DFT results

DFT (r2SCAN) gives tetragonal Al10CoMn9 (P4/m) a volume of 13.7 Å³/atom.

As measured, TiAl (γ, P4/mmm) has a bulk modulus of 110 GPa (298 K). DFT (r2SCAN) predicts that gamma-TiAl (P4/mmm) has a bulk modulus of 114 GPa.

DFT (r2SCAN) gives orthorhombic CuO2Rb (Cmcm) a bulk modulus of 38 GPa.

DFT (r2SCAN) predicts that orthorhombic Co3Mn2Ni (Cmmm) has a largest atomic moment of 3.27 μB, a magnetisation of 2.11 T, a size of the spin polarisation at Fermi level of 59 % and a lead of parallel spins over the best other order of 69 meV per magnetic atom.

r²SCAN+U predicts that rhombohedral Ba4Mn5O18Rb2Te (R-3m) has a density of 5.85 g/cm³ and an energy above competing phases of 43 meV/atom.

DFT (r2SCAN) predicts that orthorhombic CoSiYb (Pnma) has a largest atomic moment of 1.02 μB, a magnetisation of 0.00 T, a size of the spin polarisation at Fermi level of 0.00 % and a lead of parallel spins over the best other order of -37 meV per magnetic atom.

DFT (r2SCAN) predicts that rhombohedral MoN2Zn (R3m) has a density of 8.00 g/cm³, an energy above competing phases of 23 meV/atom and a cohesive energy of 4.57 eV/atom.

hybrid DFT (HSE06) gives CeThO4 (Cmmm) a net magnetic moment of 0.00 μB/atom.

DFT (r2SCAN) gives monoclinic Ag3AuO24Ru2S6 (C2/m) (remark: the magnetic order is undecided) a largest atomic moment of 0.86 μB, a magnetisation of 0.10 T, a size of the spin polarisation at Fermi level of 100 % and a lead of parallel spins over the best other order of -1 meV per magnetic atom.

DFT (r2SCAN) gives the (112) tetragonal PdRe3Ti4 surface (P4/mmm) a surface energy of 2.76 J/m2.

DFT (r2SCAN) predicts that orthorhombic Ir2W (Pnma) has a theoretical band gap of 0.00 eV.

DFT (r2SCAN) predicts that cubic ordered Mg0.75Zn0.25Te (P-43m) has a net magnetic moment of 0.00 μB/atom.

Measurements on YVO4 (I41/amd) find a volume of 13.28 Å³/atom (diffraction). r²SCAN+U gives YVO4 (I41/amd) a volume of 13.3 Å³/atom.

DFT (r2SCAN) gives the (110) CaO6Si2Zn clinopyroxene surface (on: cation) an adsorption energy of NH3 on a metal or metalloid ion of -1.18 eV.

In the lab, GaInO3 (C2/m) shows a band gap of 3.3 eV (β-Ga2O3 type, approximate). hybrid DFT (HSE06) gives β-GaInO3 a theoretical least direct gap of 3.49 eV and a theoretical band gap with spin-orbit coupling of 3.44 eV.

r²SCAN+rVV10 predicts that orthorhombic AgLiS3Si (C2221) has a net magnetic moment of 0.00 μB/atom.

HSEsol gives triclinic Ag16AtCdIn15S15Se16 (P1) a formation energy of -0.52 eV/atom.

DFT (r2SCAN) predicts that the (100) orthorhombic HfOTi2 surface (Cmmm) has a work function of 4.00 eV.

DFT (r2SCAN) predicts that Sr4Cu(PO4)3 (I-42d) has a bulk modulus of 73 GPa.

DFT (r2SCAN) predicts that the (101) tetragonal Al3FeSb4 surface (P-4m2) (remark: may be polar) has a surface energy of 0.62 J/m2.

DFT (r2SCAN) gives the (110) surface of Fe7Co (Im-3m) a surface energy of 2.56 J/m2.

r²SCAN+rVV10 gives tetragonal ordered Hg0.45Cd0.55Te0.2S0.8 (P-4) a density of 6.29 g/cm³, an energy above competing phases of 30 meV/atom and a cohesive energy of 2.51 eV/atom.

r²SCAN+rVV10 predicts that the (010) orthorhombic CuInS3U surface (Cmcm) has a work function of 4.22 eV.

DFT (r2SCAN) predicts that the (10-10) surface of Pt4CuB2 (P-3m1) has a work function of 5.28 eV.